According to r2SCAN meta-GGA, Ni2AuSn4 (R-3m) has an intraband plasma frequency Ω_p of 5.8 eV, a Fermi velocity v_F (rms) of 0.84 ×10⁶ m/s, an ω_log of 12 meV, a λ-weighted rms phonon frequency √⟨ω²⟩ of 15 meV, a product λ⟨ω²⟩ of electron-phonon coupling strength and mean-square phonon energy of 63 meV² and a median phonon energy weighted by α²F(ω)/ω of 13 meV. At the r2SCAN meta-GGA level, SrMgIr2Si (P4/nmm) shows an intraband plasma frequency Ω_p of 3.5 eV, a Fermi velocity v_F (rms) of 0.63 ×10⁶ m/s, an ω_log of 17 meV, a λ-weighted rms phonon frequency √⟨ω²⟩ of 25 meV, a product λ⟨ω²⟩ of electron-phonon coupling strength and mean-square phonon energy of 91 meV² and a median phonon energy weighted by α²F(ω)/ω of 15 meV. At the PBEsol + SOC level, Sr2IrPt3Al4 (P-4m2) shows an intraband plasma frequency Ω_p of 3.7 eV, a Fermi velocity v_F (rms) of 0.46 ×10⁶ m/s, an ω_log of 13 meV, a λ-weighted rms phonon frequency √⟨ω²⟩ of 20 meV, a product λ⟨ω²⟩ of electron-phonon coupling strength and mean-square phonon energy of 130 meV² and a median phonon energy weighted by α²F(ω)/ω of 11 meV. According to r2SCAN meta-GGA, CaCoSi (P4/nmm) has an intraband plasma frequency Ω_p of 3.8 eV, a Fermi velocity v_F (rms) of 0.49 ×10⁶ m/s, an ω_log of 15 meV, a λ-weighted rms phonon frequency √⟨ω²⟩ of 25 meV, a product λ⟨ω²⟩ of electron-phonon coupling strength and mean-square phonon energy of 170 meV² and a median phonon energy weighted by α²F(ω)/ω of 20 meV. At the r2SCAN meta-GGA level, Sc3PtAl3Ge2 (P-62m) shows a plasma frequency along the a axis of 3.4 eV and a ħω_p,c of 2.7 eV. At the r2SCAN meta-GGA level, BaPtSi3 (I4mm) shows a plasma frequency along the a axis of 5.1 eV and a ħω_p,c of 3.8 eV. At the r2SCAN meta-GGA level, YAuAl3 (I4mm) shows an intraband plasma frequency Ω_p of 4.3 eV, a Fermi velocity v_F (rms) of 0.76 ×10⁶ m/s, an ω_log of 14 meV, a λ-weighted rms phonon frequency √⟨ω²⟩ of 22 meV, a product λ⟨ω²⟩ of electron-phonon coupling strength and mean-square phonon energy of 130 meV² and a median phonon energy weighted by α²F(ω)/ω of 13 meV. According to PBEsol + SOC, Ca6Sn2ON (Fm-3m) has an intraband plasma frequency Ω_p of 2.6 eV, a Fermi velocity v_F (rms) of 0.34 ×10⁶ m/s, a total DOS at the Fermi level (both spins) of 0.49 per eV per atom, a λ_ep of 0.22, an electron–phonon transport coupling constant λ_tr of 0.27 and a phonon energy at 50% of the integrated transport EPC strength λ_tr of 15 meV. According to r2SCAN meta-GGA, CsCl-type TiTc has an intraband plasma frequency Ω_p of 7.7 eV, a Fermi velocity v_F (rms) of 0.66 ×10⁶ m/s, a total DOS at the Fermi level (both spins) of 0.78 per eV per atom, a λ_ep of 0.45, an electron–phonon transport coupling constant λ_tr of 0.44 and a phonon energy at 50% of the integrated transport EPC strength λ_tr of 22 meV. At the PBEsol + SOC level, rock salt hafnium mononitride shows an intraband plasma frequency Ω_p of 9.2 eV, a Fermi velocity v_F (rms) of 1.11 ×10⁶ m/s, an ω_log of 26 meV, a λ-weighted rms phonon frequency √⟨ω²⟩ of 39 meV, a product λ⟨ω²⟩ of electron-phonon coupling strength and mean-square phonon energy of 1100 meV² and a median phonon energy weighted by α²F(ω)/ω of 19 meV. Experiment gives HfN (Fm-3m) a plasma energy of 8.09 eV (film, 295 K, Drude-Lorentz fit to published optical spectra). According to r2SCAN meta-GGA, SrMgPd (Pnma) has an intraband plasma frequency Ω_p of 4.0 eV, a Fermi velocity v_F (rms) of 0.62 ×10⁶ m/s, a total DOS at the Fermi level (both spins) of 0.40 per eV per atom, a λ_ep of 0.19, an electron–phonon transport coupling constant λ_tr of 0.19 and a phonon energy at 50% of the integrated transport EPC strength λ_tr of 11 meV. According to r2SCAN meta-GGA, SrLaRu2Ge2 (P4mm) has a plasma frequency along the a axis of 2.5 eV and a ħω_p,c of 2.7 eV. According to PBEsol + SOC, IrAuSn2 (P-3m1) has an intraband plasma frequency Ω_p of 6.2 eV, a Fermi velocity v_F (rms) of 0.85 ×10⁶ m/s, a total DOS at the Fermi level (both spins) of 0.41 per eV per atom, a λ_ep of 0.47, an electron–phonon transport coupling constant λ_tr of 0.47 and a phonon energy at 50% of the integrated transport EPC strength λ_tr of 7.8 meV. At the DFT (PBEsol) level, CoPt (Pmma) shows a majority-spin plasma energy of 5.0 eV, a Fermi-level DOS of majority-spin electrons of 0.23 per eV per atom, a majority-spin electron–phonon coupling constant λ of 0.18, a majority-spin transport electron-phonon coupling constant of 0.15, a ħω_p (minority spin) of 3.8 eV and a minority-spin electronic density of states N_↓(E_F) of 0.86 per eV per atom. According to r2SCAN meta-GGA, FeCoAl12 (Amm2) has an intraband plasma frequency Ω_p of 3.5 eV, a Fermi velocity v_F (rms) of 0.46 ×10⁶ m/s, a total DOS at the Fermi level (both spins) of 0.33 per eV per atom, a λ_ep of 0.39, an electron–phonon transport coupling constant λ_tr of 0.39 and a phonon energy at 50% of the integrated transport EPC strength λ_tr of 23 meV. At the r2SCAN meta-GGA level, TaGe2 (P6222) shows an intraband plasma frequency Ω_p of 3.9 eV, a Fermi velocity v_F (rms) of 0.47 ×10⁶ m/s, an ω_log of 16 meV, a λ-weighted rms phonon frequency √⟨ω²⟩ of 18 meV, a product λ⟨ω²⟩ of electron-phonon coupling strength and mean-square phonon energy of 200 meV² and a median phonon energy weighted by α²F(ω)/ω of 15 meV. At the PBEsol + SOC level, BaNiSn3 (I4mm) shows an intraband plasma frequency Ω_p of 4.0 eV, a Fermi velocity v_F (rms) of 0.65 ×10⁶ m/s, a total DOS at the Fermi level (both spins) of 0.36 per eV per atom, a λ_ep of 0.27, an electron–phonon transport coupling constant λ_tr of 0.27 and a phonon energy at 50% of the integrated transport EPC strength λ_tr of 12 meV. At the PBEsol + SOC level, Y2RhIrAl (Imm2) shows an intraband plasma frequency Ω_p of 3.0 eV, a Fermi velocity v_F (rms) of 0.37 ×10⁶ m/s, a total DOS at the Fermi level (both spins) of 0.50 per eV per atom, a λ_ep of 0.44, an electron–phonon transport coupling constant λ_tr of 0.40 and a phonon energy at 50% of the integrated transport EPC strength λ_tr of 14 meV. At the r2SCAN meta-GGA level, NiAs-type PtSb (P63/mmc) shows an intraband plasma frequency Ω_p of 6.5 eV, a Fermi velocity v_F (rms) of 0.86 ×10⁶ m/s, a total DOS at the Fermi level (both spins) of 0.46 per eV per atom, a λ_ep of 0.66, an electron–phonon transport coupling constant λ_tr of 0.68 and a phonon energy at 50% of the integrated transport EPC strength λ_tr of 7.2 meV. At the r2SCAN meta-GGA level, BaSi (Cmcm) shows an intraband plasma frequency Ω_p of 1.7 eV, a Fermi velocity v_F (rms) of 0.36 ×10⁶ m/s, an ω_log of 12 meV, a λ-weighted rms phonon frequency √⟨ω²⟩ of 19 meV, a product λ⟨ω²⟩ of electron-phonon coupling strength and mean-square phonon energy of 58 meV² and a median phonon energy weighted by α²F(ω)/ω of 11 meV. At the r2SCAN meta-GGA level, zirconium silicon sulfide (P4/nmm) shows a plasma frequency along the a axis of 3.0 eV and a ħω_p,c of 1.1 eV. When it is measured, the plasma energy is 3.17 eV (in the basal plane, 295 K, polarised reflectivity) and the plasma energy is 1.08 eV (along c, 295 K, polarised reflectivity). According to r2SCAN meta-GGA, LaZnAl2Si (I4mm) has an intraband plasma frequency Ω_p of 4.9 eV, a Fermi velocity v_F (rms) of 0.62 ×10⁶ m/s, an ω_log of 18 meV, a λ-weighted rms phonon frequency √⟨ω²⟩ of 24 meV, a product λ⟨ω²⟩ of electron-phonon coupling strength and mean-square phonon energy of 300 meV² and a median phonon energy weighted by α²F(ω)/ω of 18 meV. At the PBEsol + SOC level, dihafnium sulfide (P63/mmc) shows a plasma frequency along the a axis of 3.0 eV and a ħω_p,c of 3.2 eV. According to r2SCAN meta-GGA, C14 zirconium dialuminide (P63/mmc) has an intraband plasma frequency Ω_p of 2.1 eV, a Fermi velocity v_F (rms) of 0.29 ×10⁶ m/s, a total DOS at the Fermi level (both spins) of 0.36 per eV per atom, a λ_ep of 0.14, an electron–phonon transport coupling constant λ_tr of 0.16 and a phonon energy at 50% of the integrated transport EPC strength λ_tr of 23 meV. According to r2SCAN meta-GGA, ZrNb2C2 (Immm) has an intraband plasma frequency Ω_p of 4.1 eV, a Fermi velocity v_F (rms) of 0.56 ×10⁶ m/s, a total DOS at the Fermi level (both spins) of 0.29 per eV per atom, a λ_ep of 0.29, an electron–phonon transport coupling constant λ_tr of 0.31 and a phonon energy at 50% of the integrated transport EPC strength λ_tr of 27 meV. At the r2SCAN meta-GGA level, SrPd5 (P6/mmm) shows a plasma frequency along the a axis of 4.3 eV and a ħω_p,c of 5.4 eV. At the DFT (PBEsol) level, YRh4Si2 (Pnma) shows an intraband plasma frequency Ω_p of 2.2 eV, a Fermi velocity v_F (rms) of 0.26 ×10⁶ m/s, an ω_log of 15 meV, a λ-weighted rms phonon frequency √⟨ω²⟩ of 21 meV, a product λ⟨ω²⟩ of electron-phonon coupling strength and mean-square phonon energy of 110 meV² and a median phonon energy weighted by α²F(ω)/ω of 15 meV. At the r2SCAN meta-GGA level, ScTi2N3 (Immm) shows a plasma frequency along the a axis of 6.3 eV, a b-axis plasma energy of 6.6 eV and a ħω_p,c of 5.3 eV. According to r2SCAN meta-GGA, SrCaNi2In4 (Amm2) has an intraband plasma frequency Ω_p of 4.2 eV, a Fermi velocity v_F (rms) of 0.58 ×10⁶ m/s, a total DOS at the Fermi level (both spins) of 0.44 per eV per atom, a λ_ep of 0.29, an electron–phonon transport coupling constant λ_tr of 0.29 and a phonon energy at 50% of the integrated transport EPC strength λ_tr of 12 meV. According to DFT (PBEsol), TiMnCo2Ir2Ga2 (P-4m2) has a majority-spin plasma energy of 2.2 eV, a Fermi-level DOS of majority-spin electrons of 0.17 per eV per atom, a majority-spin electron–phonon coupling constant λ of 0.21, a majority-spin transport electron-phonon coupling constant of 0.21, a ħω_p (minority spin) of 0.60 eV and a minority-spin electronic density of states N_↓(E_F) of 0.016 per eV per atom. According to r2SCAN meta-GGA, ordered Sc1.5In0.5N (P63/mmc) has an intraband plasma frequency Ω_p of 4.1 eV, a Fermi velocity v_F (rms) of 0.53 ×10⁶ m/s, a total DOS at the Fermi level (both spins) of 0.35 per eV per atom, a λ_ep of 0.28, an electron–phonon transport coupling constant λ_tr of 0.32 and a phonon energy at 50% of the integrated transport EPC strength λ_tr of 19 meV. According to r2SCAN meta-GGA, Mo2RhPt (Pmm2) has an intraband plasma frequency Ω_p of 6.0 eV, a Fermi velocity v_F (rms) of 0.62 ×10⁶ m/s, a total DOS at the Fermi level (both spins) of 0.53 per eV per atom, a λ_ep of 0.37, an electron–phonon transport coupling constant λ_tr of 0.39 and a phonon energy at 50% of the integrated transport EPC strength λ_tr of 22 meV.